Simulation summary

Crystal & Space group & System & Theory & Remark & Result & observed \\
\hline
magnesium aluminate & Cmcm & +2.25% strain along the [100] axis, no transverse cell relaxation & HSE06+BSE & - & real part of the complex refractive index at 589 nm with excitonic effects 1.814 & unstrained MgAl2O4 (Fd-3m): refractive index = 1.714 (at 589 nm) \\
Cs$_2$Ga$_2$SeTe$_3$ & C2 & - & hybrid DFT (HSE06) & - & E$_f$ -0.87 eV atom⁻¹ & - \\
zinc tin selenide Zn$_2$SnSe$_4$ & I$\bar{4}$ & at 1.5 GPa & DFT (r2SCAN) & - & volume 24.8 Å^3/atom & - \\
monoclinic yttria & C2/m & [100], [010] shear strain component = +3.38% & DFT (r2SCAN) & without LO-TO splitting & highest optical phonon frequency at Γ 613 cm⁻¹ & unstrained Y2O3 (Ia-3): highest zone-centre phonon = 592 cm⁻¹ (powder, Raman) \\
MgHg$_3$S$_2$SeTe & Cm & - & DFT (PBEsol) & - & S-wave velocity of the polycrystalline material 1.417 km s⁻¹; Debye temperature Θ$_D$ from the average sound velocity 157.1 K & - \\
Sn$_2$SiGeO$_8$ & I$\bar{4}$m2 & - & HISS & - & lowest zone-center optical phonon frequency (negative if imaginary) 108.4 cm⁻¹ & - \\
scheelite-type scandium vanadate & I4$_1$/a & (001) biaxial strain, ε$_∥$ = +1.5%, ε$_⊥$ = 0 & DFT (PBEsol) & - & calculated smallest direct gap 2.381 eV & unstrained ScVO4 (I41/amd): optical gap = 3.49 eV (77 K, lowest band of the luminescence excitation spectrum) \\
MoWGe$_2$Si$_2$ & Cmmm & - & hybrid DFT (HSE06) & - & density of states within about 0.2 eV of the Fermi energy 0.058 states/eV per atom & - \\
intermetallic Ti$_6$PdCd & Pm$\bar{3}$ & - & PET-MAD-S 1.6 (machine-learned potential) & - & Voigt–Reuss–Hill shear modulus 56.74 GPa; VRH-averaged elastic modulus E 145.9 GPa; c$_{11}$ 202.7 GPa; c$_{12}$ 69.07 GPa; c$_{44}$ 50.88 GPa; ν$_H$ 0.286 & - \\
tin germanide SnGe & P3m1 & - & DFT-LDA & - & density of states within about 0.2 eV of the Fermi energy 0.118 states/eV per atom & - \\
strontium calcium lead sulfide Sr$_2$CaPbS$_4$ & P2/m & - & mBEEF & doubtful & electron effective mass 0.43 m₀ & - \\
intermetallic Mo$_2$Pt$_3$Ag$_3$ & Amm2 & - & hybrid DFT (HSE06) & - & calculated bandgap energy 0.00 eV & - \\